First-principles data

- rhombohedral aluminum oxide (R3m, No. 160), -2% (0001) biaxial strain: PET-OMAD-S (machine-learned potential) atomic volume 9 Å³/atom; vs expt.: unstrained Al2O3 (R-3c): volume = 8.50 Å³/atom (diffraction)
- monoclinic Gd2Lu2C7 (P21/c, No. 14): PBE+U atomic volume 14 Å³/atom
- tetragonal Hg3ZnSeTe3 (P4/mmm, No. 123): PBEsol+D3 (remark: doubtful) density of states N(E) averaged over approximately EF ± 0.2 eV 0.483 states/eV per atom
- orthorhombic ZrP2S6 (Fdd2, No. 43), -1.2% (100) biaxial strain: HSE06@PBE calculated Eg^dir 3.285 eV
- Cu3Au-type InPt3: DFT (PBE) (remark: doubtful: it includes the strain energy of another functional's geometry) ΔEf -0.3 eV atom⁻¹
- trigonal ordered Mg0.5Zn0.5O (P3m1, No. 156), +1.6% axial strain in the [0001] direction: MACE-MPA-0 (machine-learned potential) elastic strain energy 1.222 meV atom⁻¹, uniaxial stress (tension positive) 2.046 GPa
- hexagonal PtWS4 (P-6m2, No. 187), +2% (0001) biaxial strain: PBE+D3(BJ) out-of-plane strain normal to (0001) -1.363 %
- orthorhombic Ta3Zr3Sb4 (Amm2, No. 38): PET-OMat-S (machine-learned potential) (remark: without LO-TO splitting) maximum zone-center phonon frequency (no LO-TO splitting) 221 cm⁻¹
- monoclinic PbZn3SSe2Te (Pm, No. 6): rSCAN (remark: doubtful: it includes the strain energy of another functional's geometry) ΔEf -0.6 eV atom⁻¹
- hexagonal Cu2PH (P-6m2, No. 187), under 6 GPa pressure: CHGNet 0.3.0 (machine-learned potential) atomic volume 13 Å³/atom
- SiSn (Fm-3m): GFN1-xTB (tight binding) energy relative to the Pmm2 phase -104.2 meV atom⁻¹
- ZrWO5 (I4mm): RPBE calculated band gap 1.5 eV